| Formula | Symmetry | Case | Theory | Remark | Result | expt. |
|---|---|---|---|---|---|---|
| ZrTiSe4 | P2/m | - | r2SCAN+D3(BJ) | - | cell volume per atom 23.7 Å^3/atom | volume = 23.13 Å³/atom (diffraction) |
| BaGa3Al | I4mm | - | MACE-MPA-0 (machine-learned potential) | - | formation energy from the elements -0.40 eV per atom | - |
| Fe3Al | Pm-3n | - | LDA | - | DOS near E_F (about ±0.4 eV) 0.876 states/eV per atom; spin polarisation near the Fermi level 10.75 %; largest atomic spin magnetic moment 1.924 μB | Fe3Al (D03, Fm-3m): ordered moment = 1.46 μB (for Fe, 298 K, A site, neutron diffraction) |
| B11 TiAg | - | - | LDA | doubtful: it includes the strain energy of another functional's geometry | formation energy from the elements -0.06 eV per atom | formation enthalpy = -3.199 kJ/mol, or -0.01658 eV/atom (powder, direct synthesis calorimetry) |
| hexagonal Ni3Sn | - | - | RPA@r2SCAN | - | formation energy from the elements -0.19 eV per atom | formation enthalpy = -99.6 kJ/mol, or -0.258 eV/atom (LT, 298 K, nominal composition Ni0.74Sn0.26, tin solution calorimetry) |
| HfZrSn2S8 | P2/m | superlattice period 1 + 1 | r2SCAN+rVV10 | - | threshold energy for strong absorption (10 per micrometer) 1.990 eV; optical reflectance for 589 nm light 31.10 %; index of refraction at 589 nm 3.404; extinction coefficient k at 589 nm 0.605; index of refraction at 193 nm 2.574; extinction coefficient k at 193 nm 2.136 | - |
| KScO2 | P6_3/mmc | - | HSE06+BSE | - | E_b^exc of the direct-exciton ground state 1.028 eV; lowest dipole-allowed exciton energy 4.988 eV; threshold energy for strong absorption (10 per micrometer) 4.872 eV; optical reflectance for 589 nm light 10.66 %; index of refraction at 589 nm 1.970 | - |
| ScTaIr2Sb2 | Pmn2_1 | - | r2SCAN | doubtful: the result may have an error that comes from the set-up or the analysis | harmonic mean of the directional hole effective masses 0.667 mₑ | - |
| Mg2TiGeO6 | C2/m | superlattice period 1 + 1 | HSE06 | - | cell volume per atom 9.4 Å^3/atom | - |
| Zr3CuAuIn | Pmma | 2 + 2 superlattice | PET-MAD-S 1.6 (machine-learned potential) | - | bulk modulus 99 GPa | - |
| CrFePt6 | P4/mmm | 1 + 1 superlattice | PBEsol | - | DOS near E_F (about ±0.4 eV) 1.220 states/eV per atom; spin polarisation near the Fermi level 11.46 %; largest atomic spin magnetic moment 3.242 μB; local orbital moment on the most magnetic species 0.079 μB | - |
| SrCuGaN | P4/nmm | - | PBEsol | - | formation energy from the elements -0.47 eV per atom | - |
| BaGaSnH | P3m1 | - | HSE03 | - | theoretical band gap E_g 0.72 eV | - |
| Fe2PtPdSi2 | P4mm | - | WC | - | DOS near E_F (about ±0.4 eV) 0.670 states/eV per atom; spin polarisation near the Fermi level -64.34 %; largest atomic spin magnetic moment 1.746 μB; MAE (positive for easy axis) 0.248 meV atom⁻¹; K_u 3.077 MJ/m³; local orbital moment on the most magnetic species 0.056 μB | - |
| Ca2Ag3Ga | R-3m | - | r2SCAN | - | formation energy from the elements -0.32 eV per atom | - |
| Al2Si2SbP | Pm | superlattice period 1 + 1 | TASK | - | theoretical band gap E_g 1.06 eV | - |
| Co2V2Se3S3 | Pm | 1 + 1 superlattice | r2SCAN | - | formation energy from the elements -0.69 eV per atom | - |
| Ti | P6/mmm | - | r2SCAN | - | a-axis length 4.570 Å; length of lattice vector c 2.825 Å; calculated density 4.667 g/cm3; mean nearest-neighbour (NN) spacing 2.701 Å; average nearest-neighbor distance around Ti (CN = 11) 2.898 Å | a = 4.625, c = 2.813 Å (ω, hP2, metastable, decompressed); Ti (P63/mmc): density = 4.5 g/cm³ (298 K) |
| TmAl3 | Pm-3m | - | CHGNet 0.3.0 (machine-learned potential) | - | cell volume per atom 18.8 Å^3/atom | - |
| TbYCuInC | Pmmm | 1 + 1 superlattice | SevenNet-0 (machine-learned potential) | - | elastic Debye temperature θ_D 248.4 K | - |
| Mn2Rh2Co2AlGa | P-4m2 | superlattice period 2 + 2 | PBEsol | - | DOS near E_F (about ±0.4 eV) 0.619 states/eV per atom; spin polarisation near the Fermi level 68.95 %; largest atomic spin magnetic moment 3.033 μB; MAE (positive for easy axis) 0.001 meV atom⁻¹; K_u 0.017 MJ/m³; local orbital moment on the most magnetic species 0.027 μB | - |
| Ni2SnTe2 | - | isolated sheet, 2L, θ = 180°, Te atop Ni | r2SCAN+D3(BJ) | - | a-axis length 3.804 Å; mean nearest-neighbour (NN) spacing 2.543 Å; z_max − z_min of the atomic positions 13.74 Å; center-to-center interlayer distance 8.482 Å | - |
| LaCePt8 | P4/mmm | superlattice period 1 + 1 | optPBE-vdW | - | cell volume per atom 19.4 Å^3/atom | - |
| Mg2Y3Al | P-3m1 | - | PBEsol | - | DOS near E_F (about ±0.4 eV) 0.866 states/eV per atom | - |
| BaSrO4 | C2/m | superlattice period 1 + 1 | BEEF-vdW | - | cell volume per atom 16.1 Å^3/atom | - |
| Al2Ga2Se3STe2 | Pm | 2 + 2 superlattice | PBEsol | - | cell volume per atom 27.3 Å^3/atom | - |
| BaSe2Te | P-42_1m | - | PBEsol | - | formation energy from the elements -1.11 eV per atom | - |
| ScHf2As | Cmcm | - | HSE06 | - | DOS near E_F (about ±0.4 eV) 0.591 states/eV per atom | - |
| AgFeCl3I | P1 | - | MACE-MPA-0 (machine-learned potential) | - | cell volume per atom 35.8 Å^3/atom | - |
| Ta6AlGa | Amm2 | 1 + 1 superlattice | PET-OMAD-S (machine-learned potential) | - | G_Hill 70.55 GPa; E_Hill 186.7 GPa; maximum zone-centre vibrational frequency of the computational cell 331.1 cm^-1; Poisson's ratio ν_H in the Hill approximation 0.323; polycrystalline longitudinal sound velocity 4.320 km/s; isotropic aggregate V_S 2.208 km/s | - |
| Hf2ZrTiC2Si2 | Pm | superlattice period 1 + 1 | vdW-DF-cx | doubtful: it includes the strain energy of another functional's geometry | formation energy from the elements -0.85 eV per atom | - |
| MnSeTe | - | isolated sheet, 2L, θ = 180°, Se atop Se | HSE06 | - | theoretical band gap E_g 0.00 eV | - |